Simulation summary

dolomite-type MgCdC₂O₆ (R-3, no. 148) (-1% biaxial strain in the (0001) plane) was studied in HSE06@PBE, where its theoretical Eg equals 5.42 eV. CsCl-type InRh (Pm-3m) (on the lattice of ZrRh) was studied in PBEsol, where its incompressibility equals 127 GPa. manganese metal (Fm-3m, no. 225) was studied in PBE+rVV10L (remark: doubtful), where its mean density of states in a window of roughly ±0.2 eV centred on EF equals 1.493 states/eV per atom, its average vF equals 4.021 10⁵ m/s, its Hill shear modulus equals 128.6 GPa, its Young's modulus E in the Hill approximation equals 336.4 GPa, its C11 equals 400.2 GPa and its C12 equals 237.1 GPa. When Mn (I-43m) is measured, the Young's modulus is 208 GPa. When Mn (α, I-43m) is measured, the shear modulus is 79.5 GPa. Within HSE03, GeSi3O8 (P2/m) is found to have a theoretical lowest direct bandgap of 5.654 eV. Zr2Ni (I4/mcm) (at 2 GPa) was studied in AM05, where its mean density of states in a window of roughly ±0.2 eV centred on EF equals 1.003 states/eV per atom. trigonal tellurium was studied in PBE (remark: doubtful), where its average nearest-neighbor distance ⟨dNN⟩ equals 2.885 Å. Within PBEsol, Au₅Cu₃Sn₈ (P2/m, no. 10) (+2% uniaxial strain along [001], other dimensions held) is found to have an average nearest-neighbor distance ⟨dNN⟩ of 2.715 Å, a shortest bond length from Au to its first coordination sphere of 2.608 Å and a longest Au bond length in the first coordination shell of 2.922 Å. In₃GaAlN₅ (R3m, no. 160) was studied in SCAN, where its theoretical Eg equals 0.33 eV. Within PBEsol, Zr₃MoN₄ (Cmmm, no. 65) is found to have a mean density of states in a window of roughly ±0.2 eV centred on EF of 0.317 states/eV per atom. Hg₄S₂SeTe (P3m1, no. 156) (P3m1 order with 10% unlike pairs) was studied in MACE-MPA-0 (machine-learned potential), where its configurational energy relative to the ordered P3m1 structure containing 40% unlike pairs equals 1.020 meV/atom. Ge₄SnC₃ (P3m1, no. 156) was studied in PBEsol (remark: doubtful: it includes the strain energy of another functional's geometry), where its ΔEf equals 0.68 eV atom⁻¹. Within PBEsol, SnSi₂O₆ (C222, no. 21) is found to have a ΔEf of -2.31 eV atom⁻¹. Within PBEsol, YAlO3 (R32) is found to have a Hill shear modulus of 78.44 GPa, a Young's modulus E in the Hill approximation of 205.8 GPa, a C11 of 323.7 GPa, a C12 of 154.6 GPa and a C13 of 122.7 GPa. Within PBEsol, TiNb₅CN₅ (P3m1, no. 156) (at 8 GPa) is found to have a volume of 10.2 Å^3/atom. WTi₂VS₈ (Cmm2, no. 35) was studied in LDA, where its volume equals 17.9 Å^3/atom. Zn₂GaAl₃O₈ (Cm, no. 8) (+2% uniaxial strain along [010]) was studied in LDA, where its average electron effective mass equals 0.30 m_0. Within PBE, TaNbN2 (Pmm2) (-1% biaxial strain in the (010) plane) is found to have a longest Nb bond length in the first coordination shell of 2.233 Å and a strain perpendicular to the (010) plane of 0.571 %. Sn3Ge4Se7 (C2/m) was studied in PBE, where its density ρ equals 5.737 g/cm3, its average nearest-neighbor distance ⟨dNN⟩ equals 2.844 Å, its a equals 17.97 Å, its length of lattice vector b equals 4.114 Å, its cell parameter along the c axis equals 10.14 Å and its conventional unit cell angle β equals 112.2 degrees. TaVN₂ (P4/mmm, no. 123) was studied in PBE (remark: not the ground state; doubtful), where its mean density of states in a window of roughly ±0.2 eV centred on EF equals 0.714 states/eV per atom and its average vF equals 4.773 10⁵ m/s. Within GFN1-xTB (tight binding), GeSi₁₃ (R3m, no. 160) (+1% biaxial strain in the (0001) plane) is found to have a theoretical Eg of 0.39 eV. Within PBE, bcc vanadium metal is found to have a mean density of states in a window of roughly ±0.2 eV centred on EF of 1.802 states/eV per atom, an average vF of 3.863 10⁵ m/s, a Hill shear modulus of 38.62 GPa, a Young's modulus E in the Hill approximation of 108.2 GPa, a C11 of 266.0 GPa and a C12 of 140.2 GPa. Experiment gives V (Im-3m) a shear modulus of 46.7 GPa (A2), a Young's modulus of 128 GPa (bcc, 298 K), a C11 of 229 GPa (bcc) and a C12 of 119 GPa (single crystal, 300 K). Within PBEsol, α′-Ag₃In (Pm-3m, no. 221) (+1% biaxial strain in the (110) plane) is found to have a volume of 17.9 Å^3/atom. Experimentally, unstrained Ag3In (Pm-3m) has a volume of 17.79 Å³/atom (diffraction). Pb2TiVO6 (P4/mmm) was studied in WC, where its mean density of states in a window of roughly ±0.2 eV centred on EF equals 0.300 states/eV per atom. Mg2ZrSnO6 (P4/mmm) was studied in MACE-MPA-0 (machine-learned potential), where its volume equals 13.5 Å^3/atom. Within PBEsol, Cd2Zn2SeSTe2 (P3m1) is found to have a density ρ of 5.548 g/cm3, an average nearest-neighbor distance ⟨dNN⟩ of 2.492 Å, an a of 4.241 Å, a cell parameter along the c axis of 13.87 Å and an average Cd-site bond length (4 nearest neighbors) of 2.643 Å. Hf3GeO8 (Pmm2) was studied in MACE-MPA-0 (machine-learned potential), where its volume equals 11.1 Å^3/atom. Pr3InN (Pm-3m) (+1.6% biaxial strain in the (001) plane, other dimensions held) was studied in PBEsol, where its average nearest-neighbor distance ⟨dNN⟩ equals 2.647 Å, its shortest bond length from Pr to its first coordination sphere equals 2.425 Å and its longest Pr bond length in the first coordination shell equals 2.464 Å. Within GLLB-SC, titania (P4₂/nmc, no. 137) is found to have an average electron effective mass of 1.03 m_0. In experiments on TiO2 (anatase, I41/amd), the electron mass is 1 m_e (smallest effective mass, slightly oxygen-deficient). Within PBEsol, MnFe (Pm-3m) is found to have a mean density of states in a window of roughly ±0.2 eV centred on EF of 1.073 states/eV per atom, an average vF of 3.189 10⁵ m/s, a spin polarization near the Fermi level of 54.29 % and a highest spin moment of any atom of 1.603 Bohr magnetons. W4S7Se (Pm) (-0.8% biaxial strain in the (001) plane) was studied in PBE+D3(BJ), where its longest W bond length in the first coordination shell equals 2.527 Å and its strain perpendicular to the (001) plane equals 0.276 %. B2 IrAl (Pm-3m) was studied in LDA, where its volume equals 13.2 Å^3/atom. silver sulfobromide (R32, no. 155) was studied in PET-OMAD-S (machine-learned potential), where its ΔEf equals -0.14 eV atom⁻¹.